| Compound | Space group | System | experimental value | Method | Remark | Result |
|---|---|---|---|---|---|---|
| NbTe2 | Pa-3, no. 205 | - | - | AM05 | - | density of states within about 0.4 eV of the Fermi energy 1.310 states/eV per atom |
| AsGa2Sb | P-4m2, no. 115 | +2.25% shear, axes [100] and [001] | - | DFT-LDA | - | E(ε) − E(0) 1.811 meV atom⁻¹; shearing stress (τ) 1.036 GPa |
| Se6Te2TiW3 | Pmm2, no. 25 | - | - | PBE+D3(BJ) | - | density of states within about 0.4 eV of the Fermi energy 0.342 states/eV per atom |
| Ce3ZrO8 | P4/mmm | started as P-4m2 | - | r2SCAN meta-GGA | doubtful: it includes the strain energy of another functional's geometry | heat of formation -3.69 eV/atom |
| LiS2Sc | P3m1, no. 156 | under biaxial strain of +2% in the (0001) plane, other dimensions fixed | - | SevenNet-0+D3(BJ) (machine-learned potential) | - | E(ε) − E(0) 5.075 meV atom⁻¹; average in-plane stress (σxx + σyy)/2 (tensile > 0) 1.931 GPa |
| cubic perovskite BaO3Ti | - | - | BaO3Ti (phase not stated): electron mass 10 m_e (smallest effective mass, slightly oxygen-deficient) | PW91 | - | electron effective mass 0.58 m_0 |
| ilmenite-type LiNbO3 | R-3 | - | - | DFT (PBEsol) | - | lowest optical phonon frequency at Γ (imaginary shown as negative) 169.4 cm⁻¹ |
| fluorite CaF2 | - | ε_[001] = -1%, uniaxial | unstrained CaF2 (Fm-3m): band gap 12.5 eV | TASK | - | calculated band gap 10.19 eV |
| PSbZn3 | Pmm2, no. 25 | - | - | SCAN | - | density of states within about 0.2 eV of the Fermi energy 0.159 states/eV per atom |
| GeO8Ti3 | Cm, no. 8 | (100) in-plane biaxial strain of +1.5% | - | GFN1-xTB (tight binding) | doubtful: it relaxed to a cell whose proportions differ from the given one's by over 8% | atomic volume 10.4 Å³/atom |
| YScInN3 | P3m1 | +1.5% shear strain between [11-20] and [1-100] | - | vdW-DF2 | - | calculated band gap 1.24 eV |
| AsNa6O8Sb | P23, no. 195 | - | - | HSE06 hybrid DFT | - | calculated smallest direct gap 4.444 eV |
| quartz-type GaO4P | - | - | volume 12.74 Å³/atom (293 K, diffraction) | DFT (PBE) | - | atomic volume 13.4 Å³/atom |
| Pt2V | Immm, no. 71 | at the lattice parameters of VNi2 | - | DFT (PBEsol) | - | density of states within about 0.2 eV of the Fermi energy 0.499 states/eV per atom; mean Fermi speed 6.012 10⁵ m/s; isotropically averaged Drude plasma energy 7.277 eV; product of resistivity and electron mean free path, averaged over directions 6.744 10⁻¹⁶ Ω m² |
| AuCuSn2 | P-3m1, no. 164 | - | - | DFT (PBEsol) | - | heat of formation -0.15 eV/atom |
| CoH3Zr | Cmcm, no. 63 | treated as non-magnetic | - | r2SCAN meta-GGA | - | atomic volume 7.8 Å³/atom |
| AlAuMn2 | P4/mmm, no. 123 | - | - | DFT-LDA | - | density of states within about 0.4 eV of the Fermi energy 0.733 states/eV per atom; largest single-site spin moment (m_max) 3.191 Bohr magnetons |
| AlGa3N2Sb2 | Pmm2, no. 25 | - | - | PET-OMAD-S (machine-learned potential) | without LO-TO splitting | highest Γ-point phonon frequency 698 cm⁻¹ |
| ZrTaCSi | R3m | at 9 GPa | - | DFT (PBEsol) | - | atomic volume 14.1 Å³/atom |
| GeSi9 | I-4, no. 82 | - | - | DFT (PBEsol) | doubtful | electron effective mass 0.26 m_0 |
| Mo3SSe7W | - | 2D sheet, in-plane εxx = εyy = +2% | - | DFT (PBE) | - | electron effective mass 0.43 m_0 |
| AlTi | P2/m, no. 10 | - | - | rev-vdW-DF2 | - | density of states within about 0.2 eV of the Fermi energy 0.698 states/eV per atom |
| B2Co3Pd | Fmm2, no. 42 | treated as non-magnetic | - | DFT (PBEsol) | - | unit cell dimension a 4.286 angstrom; unit-cell parameter b 7.163 angstrom; lattice constant c 7.137 angstrom; density 9.242 g/cm3; mean nearest-neighbour distance 2.131 angstrom |
| CoRh2NiAl4 | I4mm | - | - | optB88-vdW | doubtful: it includes the strain energy of another functional's geometry | heat of formation -0.80 eV/atom |
| γ-N5P3 | - | under an applied pressure of 6 GPa | - | DFT (PBEsol) | - | lowest optical phonon frequency at Γ (imaginary shown as negative) 265.9 cm⁻¹; average high-frequency dielectric constant 5.484; n∞ (orientational average) 2.342 |
| Co11Pt | Pmm2, no. 25 | under an applied pressure of 10 GPa | - | DFT-LDA | - | calculated band gap 0.00 eV |
| rock-salt NSc | - | (001) in-plane biaxial strain of +3% | unstrained NSc (Fm-3m): volume 11.46 Å³/atom (diffraction) | DFT-LDA | - | atomic volume 11.4 Å³/atom |
| BrClIn2 | R-3m, no. 166 | - | - | DFT (PBEsol) | doubtful | static dielectric constant κ 31.4 |
| Hf2O8TiZr | P-42m, no. 111 | under biaxial strain of +1.5% in the (001) plane, other dimensions fixed | - | PET-OMat-S (machine-learned potential) | - | lowest optical phonon frequency at Γ (imaginary shown as negative) 82.28 cm⁻¹ |
| Mo3N7W4 | P-6m2, no. 187 | P-6m2 atomic arrangement with 14% mixed pairs | - | revTPSS | doubtful: it includes the strain energy of another functional's geometry | E_rel (reference: P-6m2 ordering, 21% unlike pairs) 4.559 meV atom⁻¹ |
| HfO4Zr | R-3m, no. 166 | under an applied pressure of 6 GPa | - | SevenNet-l3i5 (machine-learned potential) | - | atomic volume 10.9 Å³/atom |
| Cl3Cu4I | P-43m, no. 215 | (111) in-plane biaxial strain of -3% | - | optB88-vdW | - | atomic volume 21.1 Å³/atom |